Calculated properties

We ran optB88-vdW on ZrTa$_2$Ti$_3$Sn$_3$ (Amm2) and found that its V/N is 20 Å3/atom.

We ran MACE-MPA-0 (machine-learned potential) on Cu$_3$Al (P6$_3$/mmc) and found that its V/N is 12 Å3/atom.

We ran GGA-PBEsol on Ti3Se5 (C2/c) (+3.6% uniaxial strain along [010]) and found that its V/N is 20 Å3/atom.

When Hf$_3$ZrO$_8$ (P$\bar{4}$m2) is calculated with GGA-PBEsol, the V/N is 11 Å3/atom.

When Au$_4$Pb (I4/mmm) is calculated with r²SCAN, the V/N is 24 Å3/atom.

We ran r2SCAN+D3(BJ) on TiTa$_2$VS$_8$ (P2/m) and found that its V/N is 19 Å3/atom.

We ran OFR2 on IrCu$_5$ (R32) and found that its V/N is 12 Å3/atom.

We ran GGA-PBEsol on IrAgS4 (P2/m) and found that its V/N is 18 Å3/atom.

When Ta$_4$IrCu$_3$ (Pmmm) is calculated with GGA-PBEsol, the V/N is 15 Å3/atom.

When bismuth monotelluride (P4/mmm) is calculated with GGA-PBEsol, the V/N is 32 Å3/atom. In the lab, BiTe (P-3m1) shows a volume of 33.89 Å³/atom (diffraction).

When Mg$_2$SnSiN$_4$ (I$\bar{4}$) (-1.5% biaxial strain in the (001) plane) is calculated with vdW-DF2, the V/N is 13 Å3/atom.

We ran r²SCAN on In$_3$AlAs$_4$ (Pm) (P1 order with 42% unlike pairs) and found that its V/N is 27 Å3/atom.

We ran PET-OMat-S (machine-learned potential) on V$_2$Si (I4/mcm) and found that its V/N is 13 Å3/atom.

When Zn2PtO4 (Imma) (Imma order with 46% unlike pairs) is calculated with SevenNet-0 (machine-learned potential), the V/N is 12 Å3/atom.

When Zn$_3$S$_2$Se (P$\bar{4}$m2) is calculated with GGA-PBEsol, the V/N is 20 Å3/atom.

We ran r²SCAN on monoclinic Nb$_{12}$O$_{29}$ (+1.6% biaxial strain in the (100) plane) and found that its V/N is 14 Å3/atom. In experiments on unstrained Nb12O29 (C2/m), the volume is 13.96 Å³/atom (diffraction).

We ran GAM on RuNi$_2$Ge$_4$ (R$\bar{3}$m) and found that its V/N is 15 Å3/atom.

When K2InGaTe4 (C2) is calculated with GGA-PBEsol, the V/N is 37 Å3/atom.

When As1 Br1 Sr2 (R-3m) is calculated with SevenNet-l3i5 (machine-learned potential), the V/N is 34 Å3/atom.

We ran GGA-PBEsol on CrAl$_4$ (I4/m) (spins ferromagnetic) and found that its V/N is 14 Å3/atom.

When carbon ditelluride (Pbcn) is calculated with LDA, the V/N is 29 Å3/atom.

When CaTiGe2O7 (C2) (-0.5% biaxial strain in the (001) plane) is calculated with MACE-MPA-0 (machine-learned potential), the V/N is 13 Å3/atom.

When CuAgCdPbSe$_2$Te$_2$ (P1) is calculated with GGA-PBEsol, the V/N is 29 Å3/atom.

When Pb$_3$SnS$_4$ (C2/c) (-1% uniaxial strain along [001]) is calculated with PET-OMat-S (machine-learned potential), the V/N is 26 Å3/atom.

We ran rev-vdW-DF2 on HfSn$_2$SSe$_5$ (P3m1) and found that its V/N is 25 Å3/atom.

When CuScSeTe (R3m) (-3% uniaxial strain along [11-20]) is calculated with GGA-PBEsol, the V/N is 26 Å3/atom.

We ran HSE on calcium fluoride (P4$_2$/mnm) and found that its V/N is 16 Å3/atom. Experiment gives CaF2 (Fm-3m) a volume of 13.58 Å³/atom (diffraction).

We ran r²SCAN on FeGaSi$_2$ (Cmcm) and found that its V/N is 13 Å3/atom.

We ran PET-MAD-S 1.6 (machine-learned potential) on Nb$_2$P$_3$ (Cmcm) and found that its V/N is 16 Å3/atom.

We ran AM05 on SrMoSe$_3$ (Pm$\bar{3}$m) and found that its V/N is 24 Å3/atom.

We ran r²SCAN on SnGe$_3$Te$_4$ (R$\bar{3}$m) and found that its V/N is 28 Å3/atom.

We ran GGA-PBEsol on Ti$_4$AlSnC$_2$ (P$\bar{6}$m2) and found that its V/N is 14 Å3/atom.